Simulation summary

orthorhombic Mg6SiSnGe (No. 44) was studied in GGA-PBEsol, where its G_VRH equals 39.03 GPa, its VRH-averaged elastic modulus E equals 93.21 GPa, its maximum zone-centre phonon frequency ω_max of the modelled cell equals 298.0 cm^-1, its Mg6SiGe2–Mg6SiSn2 mixing energy (Immm endmembers as reference) equals 6.252 meV/atom, its ν_VRH equals 0.194 and its speed of sound (longitudinal, polycrystalline) equals 5.878 km s⁻¹. Within GGA-PBEsol, tetragonal Sr2ZrRuO6 (No. 87) is found to have an electronic density of states near the Fermi level (within about 0.4 eV) of 0.294 states/eV per atom, a spin polarisation of the electronic states near the Fermi level of -60.68 % and a maximum local spin moment of 1.057 μB. The (110) facet of clausthalite (lead(II) selenide) (d_slab = 6.6 Å) was studied in HSE, where its work function equals 4.5 eV. Within r²SCAN, the trigonal ordered Cd0.5Hg0.5Se0.5Te0.5(11-20) surface (No. 156) (d_slab = 6.8 Å) is found to have a γ_surf of 0.2 J/m2. The (010) surface of PtPd3Ni2Si3 (Amm2) (21.2 Å film) was studied in GGA-PBE, where its work function equals 4.6 eV. the rock-salt silver(I) chloride(110) surface (No. 225) (d_slab = 21.2 Å) was studied in GGA-PBEsol, where its mean nearest-neighbor separation equals 2.682 Å, its slab thickness between the outermost nuclei equals 19.36 Å and its minimum atomic pair distance r_min equals 2.610 Å. Within GGA-PBEsol, Sn2ZrGeSi4O16 (Fmmm) is found to have a m_e* of 0.33 m_0. Within PET-OMat-S+D3(BJ) (machine-learned potential), CaYScTe2Se2 (P2/m) is found to have a volume of 29 Å^3/atom. A bismuth dopant on a tellurium site (6-fold site) in trigonal Sn2GeSeTe2 (No. 156) (1 of 8 replaced) was studied in GGA-PBEsol, where its substitutional energy equals 0.9 eV. Within HSE, the (001) surface of diamond cubic Si (Fd-3m) (12.2 Å film, hydrogen-capped) is found to have a computed band gap of 1.8 eV. Experimentally, bulk Si (adamantine, Fd-3m) has a band gap of 1.12 eV (300 K). N substituting for O (site 3 of 3) in Ta2O5 (Cmmm) (10% N) was studied in vdW-DF-cx, where its total magnetic moment per cell equals 1 μB and its maximum local spin moment equals 0.573 μB. the trigonal Mg2ZnSTe2(11-20) surface (No. 156) (d_slab = 8.7 Å) was studied in PBE+D3(BJ), where its computed band gap equals 2.1 eV. monoclinic Ni3Sn2Sb2 (No. 12) was studied in PET-OMat-S (machine-learned potential), where its G_VRH equals 39.70 GPa and its VRH-averaged elastic modulus E equals 105.0 GPa. Within LDA, an arsenic dopant on a carbon site (site 3 of 8) in 24R-silicon carbide (4.17% As substitution) is found to have a computed largest energy gap near the Fermi level of 1.297 eV and a computed occupied-unoccupied gap of 0.000 eV. As measured, undoped SiC (24-layer polytype, R3m) has a band gap of 2.73 eV (optical). A fluorine dopant on a nitrogen site (site 1 of 3) in triclinic Ti6CN5 (No. 2) (1 of 10 replaced) was studied in LDA (remark: doubtful: it includes the strain energy of another functional's geometry), where its substitutional energy equals 0.2 eV. Within HSE, hexagonal SrAgAs (No. 194) is found to have a computed largest energy gap near the Fermi level of 0.394 eV and a computed occupied-unoccupied gap of 0.394 eV. A strontium dopant on an aluminum site in B1 aluminum nitride (1 of 27 replaced) was studied in GGA-PBEsol (remark: doubtful), where its total magnetic moment per cell equals 0.355 μB and its maximum local spin moment equals 0.020 μB. Within GGA-PBEsol, Si substituting for N in AcN (P63mc) (5.56% Si) (remark: doubtful: a missing or small moment may come from starting with too little spin, or none) is found to have an electronic density of states near the Fermi level (within about 0.4 eV) of 0.306 states/eV per atom. tetragonal MgSnSe2 (No. 123) was studied in revTPSS (remark: doubtful: the cell and its end members may not have kept one structure), where its SnSe–MgSe mixing energy (Fm-3m endmembers as reference) equals 82.88 meV/atom. A silver dopant on a cadmium site in orthorhombic ordered Cd0.5Zn0.5S0.5Se0.5 (No. 25) (1 of 8 replaced) was studied in PET-OMat-S (machine-learned potential), where its substitutional energy equals 1.3 eV. An antimony dopant on a cadmium site (site 1 of 2) in rhombohedral Cd2TiSnO6 (No. 146) (1 of 8 replaced) was studied in GGA-PBEsol, where its substitutional energy equals 1.1 eV. Within GGA-PBEsol, the monoclinic TiVO4(010) surface (No. 7) (d_slab = 9.1 Å) is found to have a mean nearest-neighbor separation of 1.819 Å, a slab thickness between the outermost nuclei of 8.723 Å and a minimum atomic pair distance r_min of 1.736 Å. A neutral tin-site vacancy (site 2 of 3) in orthorhombic ordered Sn0.75Ge0.25O2 (No. 47) (24-atom cell, μ_i = μ_i(pure element)) was studied in GGA-PBEsol, where its formation energy equals 12.1 eV. Within PBE+D3, a neutral silicon-site vacancy (site 5 of 5) in orthorhombic ordered Ge0.5Si2.5C (No. 25) (32-atom cell, μ_i = μ_i(pure element)) (remark: doubtful: it includes the strain energy of another functional's geometry) is found to have a formation energy of 2.8 eV. YScTa2O8 (P2) was studied in WC (remark: doubtful: it includes the strain energy of another functional's geometry), where its heat of formation equals -3.4 eV/atom. Within GGA-PBE, a (001)-cut slab of W2Mo5 (film thickness ~10 Å, {411}-oriented with respect to the parent cubic axes) is found to have an electronic density of states near the Fermi level (within about 0.2 eV) of 0.877 states/eV per atom. MgHgZnTe3 (P3m1) was studied in GGA-PBEsol, where its volume equals 32 Å^3/atom. Within optB88-vdW, Ni3PtGe2Si2 (Pm) is found to have a heat of formation of -0.4 eV/atom. Within r²SCAN, Hg substituting for In in In2GaAlO6 (P-6m2) (1 in 6) is found to have a total magnetic moment per cell of 1 μB and a maximum local spin moment of 0.131 μB. the hexagonal cadmium telluride(10-10) surface (d_slab = 15.9 Å) was studied in HSE06@PBE, where its EA equals 3.8 eV. In the lab, CdTe (zinc blende, F-43m) shows an electron affinity of 4.3 eV. Within PBE+D3(BJ), a two-dimensional crystal of monoclinic ordered W0.5Mo0.5Se2 (No. 12) (1 layer thick) is found to have a mean nearest-neighbor separation of 2.532 Å, a thickness between the outermost atoms of 3.361 Å, a cell parameter a of 3.283 Å and a b lattice parameter of 5.686 Å. The (110) facet of cubic diamond (carbon) (10.1 Å slab, dangling bonds saturated with H) was studied in HSE06@PBE, where its E_vac − E_VBM equals 3.6 eV.